| Crystal | Space group | System | Theory | Remark | Result | expt. |
|---|---|---|---|---|---|---|
| NaMgAs | P4/nmm | - | PET-OMat-S (machine-learned potential) | - | Tr(κL)/3 at 300 K 1.863 W/m·K; lattice thermal conductivity κ⊥ (normal to c) at 300 K 2.203 W/m·K; lattice thermal conductivity in the c direction at 300 K 1.183 W/m·K; mean κ_lat of the monoisotopic crystal at T = 300 K 1.895 W/m·K | - |
| GaBPSb | P3m1 | at 1.5 GPa | PET-OMAD-S (machine-learned potential) | - | Tr(κL)/3 at 300 K 51.91 W/m·K; lattice thermal conductivity κ⊥ (normal to c) at 300 K 58.21 W/m·K; lattice thermal conductivity in the c direction at 300 K 39.30 W/m·K; mean κ_lat of the monoisotopic crystal at T = 300 K 54.25 W/m·K | - |
| zincite (ZnO) | - | +2.4% biaxial strain in the (0001) plane | PET-MAD-S 1.6 (machine-learned potential) | - | Tr(κL)/3 at 300 K 48.90 W/m·K; lattice thermal conductivity κ⊥ (normal to c) at 300 K 46.88 W/m·K; lattice thermal conductivity in the c direction at 300 K 52.96 W/m·K; mean κ_lat of the monoisotopic crystal at T = 300 K 53.73 W/m·K | unstrained ZnO (P63mc): thermal conductivity = 54 W/(m K) (300 K, handbook value), thermal conductivity = 54 W/(m K) (single crystal, along c, 300 K); unstrained ZnO (wurtzite, P63mc): thermal conductivity = 60 W/(m K) (in the basal plane) |
| GaAlN2 | R3m | - | PET-OMAD-S (machine-learned potential) | - | Tr(κL)/3 at 300 K 138.1 W/m·K; lattice thermal conductivity κ⊥ (normal to c) at 300 K 153.6 W/m·K; lattice thermal conductivity in the c direction at 300 K 107.0 W/m·K; mean κ_lat of the monoisotopic crystal at T = 300 K 149.2 W/m·K | - |
| cubic AlAs | - | - | PBEsol | - | Tr(κL)/3 at 300 K 72.71 W/m·K; mean κ_lat of the monoisotopic crystal at T = 300 K 72.71 W/m·K | thermal conductivity = 0.91 W/(cm K) |
| rhombohedral KNbO3 | - | at 6 GPa | PET-OMAD-S (machine-learned potential) | - | Tr(κL)/3 at 300 K 10.74 W/m·K; lattice thermal conductivity κ⊥ (normal to c) at 300 K 10.62 W/m·K; lattice thermal conductivity in the c direction at 300 K 10.99 W/m·K; mean κ_lat of the monoisotopic crystal at T = 300 K 10.79 W/m·K | KNbO3 (orthorhombic, Amm2) at ambient pressure: thermal conductivity = 4 W/(m K) |
| alpha-Li2O | - | at 8 GPa | PET-OMAD-S (machine-learned potential) | - | Tr(κL)/3 at 300 K 32.87 W/m·K; mean κ_lat of the monoisotopic crystal at T = 300 K 34.45 W/m·K | - |
| Hf2N2S | P-3m1 | at 9 GPa | PBEsol | doubtful | Tr(κL)/3 at 300 K 19.69 W/m·K; lattice thermal conductivity κ⊥ (normal to c) at 300 K 22.39 W/m·K; mean κ_lat of the monoisotopic crystal at T = 300 K 20.01 W/m·K | - |
| cubic CdF2 | - | at 12 GPa | PET-OMAD-S+D3(BJ) (machine-learned potential) | - | Tr(κL)/3 at 300 K 10.99 W/m·K; mean κ_lat of the monoisotopic crystal at T = 300 K 11.09 W/m·K | CdF2 (Fm-3m) at ambient pressure: thermal conductivity = 4.4 W/(m K) (300 K, steady-state longitudinal heat flow) |
| hexagonal La2O2S | - | at 6 GPa | PET-OMat-S+D3(BJ) (machine-learned potential) | - | Tr(κL)/3 at 300 K 17.54 W/m·K; lattice thermal conductivity κ⊥ (normal to c) at 300 K 18.89 W/m·K; lattice thermal conductivity in the c direction at 300 K 14.83 W/m·K; mean κ_lat of the monoisotopic crystal at T = 300 K 17.56 W/m·K | La2O2S (hexagonal, P-3m1) at ambient pressure: thermal conductivity = 0.05 W/(cm K) (single crystal) |
| rutile SnO2 | P42/mnm | +1.5% biaxial strain in the (001) plane | PET-MAD-S 1.6 (machine-learned potential) | - | Tr(κL)/3 at 300 K 40.76 W/m·K; lattice thermal conductivity κ⊥ (normal to c) at 300 K 32.55 W/m·K; lattice thermal conductivity in the c direction at 300 K 57.18 W/m·K; mean κ_lat of the monoisotopic crystal at T = 300 K 43.22 W/m·K | unstrained SnO2 (P42/mnm): thermal conductivity = 30.3 W/(m K) (ceramic, 311 K, 98% SnO2, bulk density 6.62 g/cm3), thermal conductivity = 98 W/(m K) (along c, 300 K); unstrained SnO2 (rutile, P42/mnm): thermal conductivity = 55 W/(m K) (in the basal plane) |
| loellingite FeAs2 | - | at 10 GPa | PET-OMAD-S (machine-learned potential) | - | Tr(κL)/3 at 300 K 48.57 W/m·K; mean κ_lat of the monoisotopic crystal at T = 300 K 48.87 W/m·K | - |
| MgBe2N2 | P-3m1 | - | PET-MAD-S 1.6 (machine-learned potential) | - | Tr(κL)/3 at 300 K 37.04 W/m·K; lattice thermal conductivity κ⊥ (normal to c) at 300 K 42.65 W/m·K; lattice thermal conductivity in the c direction at 300 K 25.80 W/m·K; mean κ_lat of the monoisotopic crystal at T = 300 K 38.89 W/m·K | - |
| wurtzite ZnSe | P6_3mc | at 2 GPa | PET-OMat-S (machine-learned potential) | - | Tr(κL)/3 at 300 K 15.78 W/m·K; lattice thermal conductivity κ⊥ (normal to c) at 300 K 15.27 W/m·K; lattice thermal conductivity in the c direction at 300 K 16.79 W/m·K; mean κ_lat of the monoisotopic crystal at T = 300 K 16.54 W/m·K | ZnSe (F-43m) at ambient pressure: thermal conductivity = 18 W/(m K) (300 K, CVD material), thermal conductivity = 18 W/(m K) (polycrystal, CVD), thermal conductivity = 0.19 W/(cm K) (298 K) |
| Be4TeS3 | P-43m | - | PET-OMAD-S (machine-learned potential) | - | Tr(κL)/3 at 300 K 46.78 W/m·K; mean κ_lat of the monoisotopic crystal at T = 300 K 53.41 W/m·K | - |
| HfNiGe | F-43m | -2.4% biaxial strain in the (001) plane | PET-OMat-S (machine-learned potential) | - | Tr(κL)/3 at 300 K 18.74 W/m·K; lattice thermal conductivity κ⊥ (normal to c) at 300 K 19.67 W/m·K; lattice thermal conductivity in the c direction at 300 K 16.88 W/m·K; mean κ_lat of the monoisotopic crystal at T = 300 K 19.54 W/m·K | - |